Simulation summary

rev-vdW-DF2 predicts that NaSi (P3m1) has a mean atomic volume of 26.0 Å³ per atom. Experimentally, NaSi (C2/c) has a volume of 24.23 Å³/atom (293 K, diffraction).

DFT (PBEsol) gives rhombohedral ZrNbAl₃Ga intermetallic (R3m) a longitudinal sound speed in the polycrystalline material of 6.738 km s⁻¹, a S-wave velocity of the polycrystalline material of 4.047 km s⁻¹ and a θD from the mean sound velocity of 526.7 K.

PET-MAD-S 1.6 (machine-learned potential) predicts that tetragonal calcium hafnium vanadium oxide CaHfV₂O₈ (I-4m2) has a bulk elastic modulus of 150 GPa.

r2SCAN meta-GGA gives tetragonal BaMg₂AgIn intermetallic (I4mm) a density of 4.773 g cm⁻³, an average distance from each atom to its closest neighbor of 3.031 Å, an a of 4.751 Å, a cell length c of 12.60 Å and a mean In-site bond distance (CN = 5) of 2.959 Å.

r2SCAN meta-GGA gives cubic thallium vanadium selenide Tl₃VSe₄ (I-43m) ((111) plane strained biaxially by +1.5%) an E_strain of 0.962 meV per atom and a direction-averaged in-plane stress σip (positive for tension) of 0.356 GPa.

EAM (force field) gives Ti3CuAl2 (P4/mmm) a mean atomic volume of 16.5 Å³ per atom.

PET-OMAD-S (machine-learned potential) gives LaOBr (P4/nmm) (at 1.5 GPa) a frequency of the lowest Γ-point optical mode (negative values denote imaginary frequencies) of 65.94 1/cm.

DD-PBE0 predicts that tetragonal gallium aluminum arsenide GaAl₂As₃ (I-4m2) has a computed direct gap Eg,dir of 1.782 eV.

r2SCAN+D3(BJ) predicts that monoclinic HgSbP (Cm) has a formation energy of 0.13 eV per atom.

DFT (PBEsol) gives In2Ga4NP4As (P1) (+1% biaxial strain in the (100) plane, other dimensions held) (remark: without LO-TO splitting) a highest optical phonon frequency at Γ of 520 1/cm.

HSE06 hybrid DFT gives tetragonal LaNiGe₂Sn (I4mm) a formation energy of -0.59 eV per atom.

r2SCAN+D4+SOC gives monoclinic AgSbSe (C2/m) (using the AgSbTe cell parameters) a density of electronic states g(E) within roughly 0.2 eV on either side of the Fermi level of 0.124 states/eV per atom.

r2SCAN meta-GGA gives 2H-AgAlO₂ a formation energy of -2.18 eV per atom.

DFT (PBEsol) predicts that orthorhombic potassium sodium copper bromide KNaCu₂Br₄ (I222) (remark: without LO-TO splitting) has a highest optical phonon frequency at Γ of 304 1/cm.

MACE-MPA-0 (machine-learned potential) gives MnAu5 (P-62m) (at 3 GPa) a mean atomic volume of 17.4 Å³ per atom.

r2SCAN meta-GGA predicts that rhombohedral beryllium zinc telluride Be₃Zn₂Te₅ (R3m) has a mean atomic volume of 25.0 Å³ per atom.